DFT-PBEsol run on ordered CdS0.75Te0.25 [P3m1] (remark: without LO-TO splitting) finished: highest phonon wavenumber at q = 0 (without LO–TO splitting) = 290 cm⁻¹
DFT (LDA) run on TiReS2Se2 [Pm] finished: computed VBM–CBM gap = 0.00 eV
DFT-PBE run on Ge2Sn [P3m1] finished: electronic DOS in a window of about ±0.2 eV centered on the Fermi energy = 0.079 states/eV per atom
DFT-PBEsol run on Cu-Ni-Sn compound Cu2NiSn [Amm2] finished: volume = 13.3 Å^3/atom; vs experiment: Cu2NiSn (Fm-3m): volume 13.26 Å³/atom (diffraction)